Computed values

According to r²SCAN+D3(BJ), Ti2S3Te in P3m1 (under an applied pressure of 4 GPa) has a mean atomic volume of 19.3 A^3/atom.
According to DFT-PBEsol, MgCd3Se3Te in Pmm2 (-1% (001) biaxial strain) has a mean atomic volume of 22.9 A^3/atom.
According to PBEsol+U, LiLu2FeO6 in R-3 (spin-parallel state) has a mean atomic volume of 10.1 A^3/atom.
At the SCAN level, V6CrGe in Pm-3 (+2.4% uniaxial strain along [001]) shows a mean atomic volume of 13.0 A^3/atom.
At the DFT-PBEsol level, Mn4Ni5 in I4/mmm (-1.5% (001) biaxial strain) (remark: not the ground state) shows a mean atomic volume of 11.0 A^3/atom.
At the DFT-r2SCAN level, cubic perovskite BaNbO3 shows a mean atomic volume of 13.8 A^3/atom. In the lab, it shows a volume of 13.18 Å³/atom (diffraction).
At the r²SCAN+D3(BJ) level, 1T-PdSe2 in P-3m1 shows a mean atomic volume of 19.7 A^3/atom. In the lab, PdSe2 (Pbca) shows a volume of 21.20 Å³/atom (diffraction).
According to vdW-DF-cx, nitrogen (N) in Immm has a mean atomic volume of 20.6 A^3/atom.